First-principles data

A sheet of HfS2 was studied in optB88-vdW, where its computed Eg (direct) equals 1.981 eV.
Within GW (G0W0 from PBE), tetragonal ordered Ge0.125Si0.875 (space group No. 115) (-3% biaxial strain in the (001) plane) is found to have a computed bandgap energy of 0.68 eV.
Within PBE+D3, tetragonal antimony tetroxide (space group No. 141) (remark: doubtful: it includes the strain energy of another functional's geometry) is found to have a relative energy E_rel (reference: C2/c structure) of 203.2 meV/atom.
A 2D form of niobium disulfide was studied in DFT-r2SCAN, where its electron work function equals 6.21 eV.
rhombohedral ordered LiTa0.5Nb0.5O3 (space group No. 146) was studied in DFT-PBEsol, where its volume equals 10.6 Å³/atom.
orthorhombic ordered Ba0.5Sr0.5RuO3 (space group No. 44) (+1% biaxial strain in the (001) plane) was studied in DFT-PBE, where its volume equals 13.1 Å³/atom.
rhombohedral strontium germanate (space group No. 155) (at 20 GPa) was studied in DFT-PBE, where its volume equals 11.6 Å³/atom. Measurements on SrGeO3 (C2/c) at ambient pressure find a volume of 15.91 Å³/atom (293 K, diffraction).
Within PET-OMat-S (machine-learned potential), cubic Ni3NCl3 (space group No. 221) is found to have a lowest optical-branch frequency at the BZ center (negative for an imaginary mode) of -194.5 cm⁻¹.